DFT results

Within HSE06, Cu₆InSn (space group #187) (remark: doubtful: it includes the strain energy of another functional's geometry) is found to have an energy of formation of 0.0 eV per atom.
MnAsS4 (space group C2/m) was studied in r²SCAN (remark: doubtful: it includes the strain energy of another functional's geometry), where its energy of formation equals -0.4 eV per atom.
Within r²SCAN, Au₂HgGeS₄ (space group #31) is found to have an energy of formation of -0.2 eV per atom.
Within PBEsol, MgSc₄PtCu₂ (space group #166) is found to have an energy of formation of -0.5 eV per atom.
Within PET-OMAD-S (machine-learned potential), Ti₆AlPb (space group #164) is found to have an energy of formation of -0.2 eV per atom.
B2 ScZn was studied in LDA (remark: doubtful: it includes the strain energy of another functional's geometry), where its energy of formation equals -0.4 eV per atom. In experiments on it, the formation enthalpy is -83 kJ/mol, or -0.4301 eV/atom (298 K, high-temperature direct synthesis calorimetry).
Within MACE-MPA-0 (machine-learned potential), CdMg4O5 (space group I-4) is found to have an energy of formation of -2.4 eV per atom.
Within HSE06, AuAg₂In (space group #139) (remark: doubtful: it includes the strain energy of another functional's geometry) is found to have an energy of formation of -0.1 eV per atom.
Ti₄Co₂Al₅ (space group #10) was studied in MACE-MPA-0 (machine-learned potential), where its energy of formation equals -0.4 eV per atom.
MgGa (space group #187) was studied in r²SCAN, where its energy of formation equals -0.1 eV per atom. In experiments on MgGa (I41/a), the formation enthalpy is -26 kJ/mol (referred to solid Mg and solid Ga).
KRbCd₂Ir₂Cl₁₂ (space group #5) was studied in r²SCAN, where its energy of formation equals -1.3 eV per atom.
Within r²SCAN, Ni₂Nb₄S₈Te₃Se (space group #1) (remark: doubtful: it includes the strain energy of another functional's geometry) is found to have an energy of formation of -0.8 eV per atom.